Crystal, Symmetry, Theory, Result, measured
CsC2AsH6Se2, C2/c, r2SCAN, r2SCAN band gap before spin-orbit correction 2.76 eV, -
MgCuAgGa, F-43m, r2SCAN, density of states at the Fermi energy 0.20 per eV per atom, -
Fe2PdO5, C2/c, r²SCAN+U, average QTAIM atomic volume of Fe 7.8 Å3; average QTAIM atomic volume of Pd 10.9 Å3; average QTAIM atomic volume of O 11.7 Å3, -
ScHfBi, I4/mmm, r2SCAN, Sc 3d projected DOS at the Fermi level (states/eV per Sc atom) 1.41; Hf 5d projected DOS at the Fermi level (states/eV per Hf atom) 1.14; Bi 6s projected DOS at the Fermi level (states/eV per Bi atom) 0.007; Bi 6p projected DOS at the Fermi level (states/eV per Bi atom) 0.080, -
TbNi2B2, C2/c, r2SCAN, V/N 12 Å³ per atom, volume 12.12 Å³/atom (diffraction)
Li2Pt2Zn3Al, P-4m2, r2SCAN, (ρλ)_max (worst transport axis) 10.4 ×10⁻¹⁶ Ω m², -
monoclinic Ba2CoSi2O7, -, r²SCAN+U, elastic shear modulus 33.4 GPa; modulus of elasticity 88.5 GPa; lateral contraction ratio ν 0.32; D_calc 4.64 g/cm^3; modulus of hydrostatic compression 81.2 GPa; elastic anisotropy index Aᵁ 0.74, -
C7H5MgNO5, P21/c, r²SCAN+rVV10, electron effective mass along the a axis 5.2 m_e; electron effective mass along the b axis 8.3 m_e; effective electron mass along c* 12 m_e, -
La2Pd5Cu2Ag, P4/mbm, r2SCAN, bare Drude plasma energy 2.60 eV; lowest bare plasma energy over all polarisations 2.25 eV; first (lowest) plasmon energy 8.46 eV; α_s (opaque sample) 45 %; fraction of daylight transmitted by a 10-nm-thick film 21 %; hyperbolic window width 0.00 eV, -
KBa2UO5, Immm, r²SCAN+U, average K Bader charge 0.87 e; average Ba Bader charge 1.53 e; average U Bader charge 2.75 e; average O Bader charge -1.33 e, -
C5H7FO4, P21/c, r²SCAN+rVV10 shifted to the HSE06 gap, n_∞ 1.57; clamped-ion dielectric permittivity ε(∞) 2.47; n(589 nm) 1.59; optical anisotropy Δn in the long-wavelength limit 0.108; Δn(589 nm) 0.113; Abbe number 63, -
NiPtGe2, Pmc21, r2SCAN, formation energy per atom -0.4 eV per atom, -